Q: What does r²SCAN+rVV10 give for a (11-20)-oriented thorium dioxide surface in No. 194?
A: The ionization potential is 2.78 eV.

Task: estimate the r²SCAN+rVV10 result for Hg3Zn3Se4S2 in No. 5.
Answer: volume 23.8 Å³ per atom

Q: What does rev-vdW-DF2 give for GaO in Pnnm?
A: The energy of formation is -1.64 eV per atom.

Task: estimate the r²SCAN, for its lowest face result for KTaB2O6 in No. 36.
Answer: surface energy 0.13 J/m² and ionisation energy of the face 7.69 eV

Task: estimate the r²SCAN+U+rVV10 result for a (110)-oriented copper aluminate surface in No. 141.
Answer: ionization potential 6.19 eV

Q: What does r²SCAN+rVV10 give for the (010) surface of Bi6RhThO8(NO3)8 in Cm (remark: perhaps lowered by a distortion)?
A: The surface energy is 0.63 J/m².

Q: What does r²SCAN+rVV10 give for a (11-1)-oriented AgAuSc2O4 surface in No. 10?
A: The ionization potential is 5.34 eV.

Q: What does DFT (r2SCAN) give for TaW8 in R-3?
A: The shear modulus is 148 GPa and the Young's modulus is 384 GPa.

Task: estimate the RPBE result for the (112) surface of TaGa2Al in I-4m2.
Answer: adsorption energy of C by RPBE 2.35 eV

Q: What does r²SCAN+rVV10 give for beryllium chloride in No. 160?
A: The volume is 19.3 Å³ per atom.
Measurements on BeCl2 (Ibam) find a volume of 22.58 Å³/atom (diffraction).

Q: What does r²SCAN+rVV10 give for Co3PdTe4 in No. 111?
A: The largest atomic moment is 1.76 μB, the magnetisation is 0.00 T, the size of the spin polarisation at Fermi level is 0.00 % and the lead of parallel spins over the best other order is -15 meV per magnetic atom.

Q: What does DFT (r2SCAN) give for Co3BeAl2 in No. 123?
A: The density is 6.40 g/cm³, the energy above competing phases is 12 meV/atom, the cohesive energy is 4.60 eV/atom and the states at Fermi level is 0.25 per eV per atom.

Q: What does a learned potential, on a structure that the potential relaxed and DFT didn't give for La2Mn2O7 in No. 227?
A: The volume by a learned potential, on a structure that it relaxed and DFT didn't is 12.22 Å³ per atom, the formation energy by a learned potential, on a structure that it relaxed and DFT didn't is -2.738 eV per atom and the energy above rivals by a learned potential, on a structure that it relaxed and DFT didn't is 93 meV per atom.

Task: estimate the DFT (r2SCAN) result for HfZr11Si6 in No. 42.
Answer: mean energy of a set of vacancies 3.36 eV

Q: What does DFT (r2SCAN) give for MnCo5Ga6 in Immm?
A: The shear modulus is 69 GPa and the Young's modulus is 182 GPa.

Q: What does DFT (r2SCAN) give for a (110)-oriented barium iridate surface in No. 15?
A: The surface energy is 0.84 J/m².

Q: What does r²SCAN+rVV10 give for a (011)-oriented trinickel phosphide surface in No. 62 (non-spin-polarized)?
A: The work function is 4.86 eV.

Task: estimate the hybrid DFT (HSE06) result for Cd14SnTe16 in No. 111.
Answer: calculated band gap 1.47 eV

Q: What does the study of adsorption in HSE06 (starting from r²SCAN's structures) give for a (001)-oriented niobium pentoxide surface in No. 59 (slab: large)?
A: The adsorption energy of OH by HSE06 is 2.32 eV.

Q: What does the study of adsorption in BEEF-vdW (on RPBE's structures) give for a (100)-oriented Cr5Se8 surface in No. 12 (slab: large)?
A: The spread of the adsorption energy of H over BEEF-vdW's ensemble is 0.09 eV, the spread of the adsorption energy of OH over BEEF-vdW's ensemble is 0.16 eV and the spread of the adsorption energy of H less that of OH over BEEF-vdW's ensemble is 0.12 eV.

Q: What does DFT (r2SCAN) give for a (110)-oriented CsPb26Se26F surface in No. 225?
A: The surface energy is 0.35 J/m².

Task: estimate the DFT (r2SCAN) result for a (011)-oriented CoGeSb surface in No. 14.
Answer: work function 4.67 eV

Task: estimate the DFT (r2SCAN) result for Zr2W3Re in No. 51.
Answer: net moment 0.00 μB per atom

Task: estimate the DFT (r2SCAN) result for the (10-10) surface of Ta10Ge6Si in P-31m.
Answer: work function 4.69 eV